{"formula": "TiCrV2O8", "sg": "C2/m", "xc": "DFT (r2SCAN)", "remark": "doubtful", "density of states within about 0.4 eV of the Fermi level [states/eV per atom]": 0.282, "spin polarisation near the Fermi level [%]": 80.84}
{"formula": "β-cuprous mercuric iodide", "case": "(101) facet, 5.6 Å film", "xc": "hybrid DFT (HSE06)", "calculated band gap [eV]": 2.35, "measured": "Cu2HgI4 (I-42m): band gap = 1.96 eV (film, optical measurement)"}
{"formula": "Janus PtSSe", "case": "2D sheet, 1 layer", "xc": "optB88-vdW", "remark": "doubtful", "ionization energy [eV]": 6.52}
{"formula": "alpha-stannous oxide", "case": "2D sheet, 1 layer", "xc": "vdW-DF-cx", "calculated smallest direct gap [eV]": 3.018, "measured": "bulk SnO (P4/nmm): smallest direct gap = 2.27 eV"}
{"formula": "iron phosphorus trisulfide (FePS3)", "sg": "#12", "case": "2D sheet, 2 layers", "xc": "rev-vdW-DF2", "net magnetic moment [μB/atom]": 0.72}
{"formula": "wurtzite zinc(II) selenide", "case": "(10-10) facet, 3.4 Å film", "xc": "WC", "remark": "doubtful: it includes the strain energy of another functional's geometry", "surface energy [J/m2]": 0.39, "measured": "ZnSe (F-43m): surface energy = 0.6 J/m² ((110) face, fracture energy, fracture experiments)"}
{"formula": "lithium orthothiophosphate (Li3PS4)", "sg": "#121", "case": "(100) facet, 14.0 Å film", "xc": "DFT-PBE", "calculated smallest direct gap [eV]": 2.007}
{"formula": "WGeSi", "sg": "I4mm", "xc": "DFT-PBE", "lattice constant a [Å]": 3.287, "lattice constant c [Å]": 8.086, "density [g/cm³]": 10.82, "mean distance to the nearest neighbour [Å]": 2.650, "shortest distance between two atoms [Å]": 2.648}
{"formula": "Ta2ZrHfSe8", "sg": "#10", "case": "As(Se) (next to 2 Hf and 1 Ta), 6.25% As", "xc": "r2SCAN+D3(BJ)", "density of states within about 0.4 eV of the Fermi level [states/eV per atom]": 0.350}
{"formula": "Zn2Cd2S3Te", "sg": "#156", "xc": "DFT-PBEsol", "lowest optical phonon at the zone centre (negative if imaginary) [cm⁻¹]": 25.88}
{"formula": "B1 sodium bromide", "case": "(110) facet, 4.3 Å film", "xc": "DFT-PBE", "electron affinity [eV]": 2.33, "measured": "NaBr (Fm-3m): electron affinity = 0.4 eV (experimental parameter quoted from the review by Poole et al.)"}
{"formula": "titanium monophosphide (TiP)", "sg": "#194", "case": "(11-20) facet, 3.5 Å film", "xc": "DFT-PBEsol", "surface energy [J/m2]": 1.48}